{"compound": "PdPtSi", "space_group": "#216", "method": "r2SCAN", "atomic volume [A^3/atom]": 15.3}
{"compound": "famatinite Cu₃SbS₄", "method": "PET-OMAD-S (machine-learned potential)", "atomic volume [A^3/atom]": 18.9, "measured": "volume = 19.55 Å³/atom (diffraction)"}
{"compound": "HfCu₂As₂", "space_group": "#164", "method": "PBEsol", "atomic volume [A^3/atom]": 16.5}
{"compound": "Zn₂SCl₂", "space_group": "#164", "method": "r²SCAN+D3(BJ)", "atomic volume [A^3/atom]": 19.0}
{"compound": "Zn₆CuZr₂", "space_group": "#191", "method": "SG4", "atomic volume [A^3/atom]": 15.5}
{"compound": "CdTl₂F₄", "space_group": "#139", "method": "HSE06", "atomic volume [A^3/atom]": 19.7}
{"compound": "PbO2", "space_group": "I4/m", "system": "-3% uniaxial strain along [110]", "method": "HSE06", "atomic volume [A^3/atom]": 17.2, "measured": "unstrained PbO2 (P42/mnm): volume = 13.88 Å³/atom (diffraction)"}
{"compound": "TaNb2Ga", "space_group": "P4/mmm", "method": "r²SCAN+rVV10", "atomic volume [A^3/atom]": 17.0}